GGA-PBEsol predicts that scandium cadmium antimonide (Sc₂Cd₃Sb₄) [P-43m, cubic] (external pressure of 1 GPa) (remark: doubtful) has an atomic volume of 30.5 Å³/atom.
MACE-MPA-0 (machine-learned potential) predicts that PtZnAl [F-43m] has a lowest optical-branch frequency at the BZ center (negative for an imaginary mode) of 164.7 cm-1.
GGA-PBEsol gives La2MnAlO6 [P4/mmm] (at 8 GPa) a near-Fermi-level density of states (DOS, window half-width ≈ 0.2 eV) of 0.246 states/eV per atom and a maximum spin magnetic moment on a single atom of 2.908 μB.
LDA gives strontium copper nickel arsenide (SrCuNiAs₂) [I-4m2, tetragonal] (ε_[100] = +1.5%, uniaxial) (remark: doubtful: it includes the strain energy of another functional's geometry) an energy relative to the unstrained structure of 4.555 meV/atom.
PET-OMat-S (machine-learned potential) predicts that a sheet of HfSeTe (+6% biaxial strain in its plane) has an energy relative to the unstrained structure of 60.83 meV/atom and an avg. in-plane σ2D (tension > 0) of 3.289 N/m.
TPSS predicts that rock-salt InN [Fm-3m, cubic] has an atomic volume of 12.9 Å³/atom. Experimentally, InN (P63mc) has a volume of 15.39 Å³/atom (diffraction).
LDA gives gamma-P3N5 [Imm2] (-3.6% biaxial strain in the (001) plane) a static k value of 10.2. Experimentally, P3N5 (amorphous) has a static permittivity of 4.4 (film, 298 K, plasma-deposited, independent of frequency).
GGA-PBEsol predicts that BiInN2 [P4/mmm] has a θD^el of 372.6 K.
PBE+U predicts that copper manganese niobium oxide (Cu₂Mn₃NbO₈) [P6₃mc, hexagonal] has a net magnetic moment μ of 0.86 μB per atom.
PBE0@PBE gives AsSI [Pnma] (+2% biaxial strain in the (001) plane, other dimensions held) a calculated bandgap energy of 2.71 eV.
rSCAN gives Ga₇AlP₃As₅ [Pm, monoclinic] a calculated direct band gap of 1.504 eV.
PET-MAD-S 1.6 (machine-learned potential) predicts that Al₇As₂Sb₅ [R3m, rhombohedral] has an atomic volume of 27.6 Å³/atom.